Computed values

RuPd (space group P$\bar{3}$m1, trigonal) by r²SCAN → volume per atom 14.2 Å3/atom
CdZn$_5$STe$_5$ (space group Cm, monoclinic) by PET-OMAD-S (machine-learned potential) → volume per atom 27.4 Å3/atom
In4GaSb5 (space group Imm2), -1.2% biaxial strain in the (001) plane by GGA-PBEsol → volume per atom 33.0 Å3/atom
bismuth sulfide bromide (space group P2$_1$/m, monoclinic), ε$_{biax}$ = -1.6% in the (100) plane by HSE06+D3 → volume per atom 30.8 Å3/atom [expt.: unstrained BiSBr (Pnma): volume 26.00 Å³/atom (diffraction)]
La$_2$OCl (space group R$\bar{3}$m, rhombohedral) by BEEF-vdW → volume per atom 21.7 Å3/atom
scheelite-type lutetium orthovanadate (space group I4$_1$/a, tetragonal), ε$_{biax}$ = -1% in the (110) plane by GGA-PBEsol → volume per atom 11.1 Å3/atom [expt.: unstrained LuVO4 (I41/amd): volume 12.80 Å³/atom (298 K, diffraction)]
Sn$_7$C (space group Pmm2, orthorhombic), +0.75% uniaxial deformation along [001] by HSE → volume per atom 29.4 Å3/atom
Cd$_3$ZnSe$_3$Te (space group Cm, monoclinic), external pressure of 4.5 GPa by PET-OMAD-S (machine-learned potential) → volume per atom 26.0 Å3/atom